[r²SCAN] tetragonal ZrAg2In [#99]: formation energy from the elements = -0.1 eV atom⁻¹
[HSE] trigonal InAl2AsP2 [#156]: polycrystalline transverse sound velocity = 3.394 km/s, Debye characteristic temperature from elastic data = 395.6 K
[DD-r2SCANH] monoclinic Rb2AuLiSe2 [#12]: calculated E_g (direct) = 3.893 eV
[GGA-PBEsol] tetragonal ZrGa2In [#123]: formation energy from the elements = -0.4 eV atom⁻¹
[rVV10] triclinic ordered Sb2Se0.5S0.5 [#2]: formation energy from the elements = 0.0 eV atom⁻¹
[HSE] cubic CdSc3C [#221]: formation energy from the elements = -0.6 eV atom⁻¹
[SevenNet-0 (machine-learned potential)] cubic LiYPdPb [#216]: lowest zone-center optical phonon frequency (negative if imaginary) = 99.86 cm^-1
[GGA-PBEsol] orthorhombic Ba2Ir2AgRhB4 [#21] (remark: without LO-TO splitting): maximum zone-center phonon frequency (no LO-TO splitting) = 648 cm^-1
[LDA] hexagonal PtPb: V/N = 21 A^3/atom; vs measured: volume 21.49 Å³/atom (diffraction)
[GGA-PBEsol] Rb2IBrF2 [Cmcm]: bulk elastic modulus = 20 GPa
[r²SCAN] Sc3ZrCu2 [P4/mmm], +2.4% biaxial strain in the (001) plane, other dimensions held: average distance from each atom to its closest neighbor = 2.916 angstrom, shortest Cu–X distance (X in the first shell) = 2.842 angstrom, distance from Cu to its farthest first-shell neighbor = 2.852 angstrom
[r²SCAN] Sr2CdSb2 [Cmc21], +1% uniaxial strain along [001] (remark: without LO-TO splitting): maximum zone-center phonon frequency (no LO-TO splitting) = 151 cm^-1
[r²SCAN] monoclinic LaAs2 (lanthanum diarsenide) [#14] (remark: doubtful: it includes the strain energy of another functional's geometry): formation energy from the elements = -1.2 eV atom⁻¹
[HSE] cubic ZrRuNiZn [#216]: calculated energy band gap = 0.0 eV
[HSE06+D3(BJ)] tetragonal ordered BiOBr0.5I0.5 [#99]: calculated energy band gap = 2.3 eV; vs measured: BiOBr0.5I0.5 (alloy, P4/nmm): band gap 1.86 eV (optical absorption edge)
[r²SCAN] cubic ordered In0.25Al0.75As [#215], +0.8% uniaxial deformation along [001]: V/N = 24 A^3/atom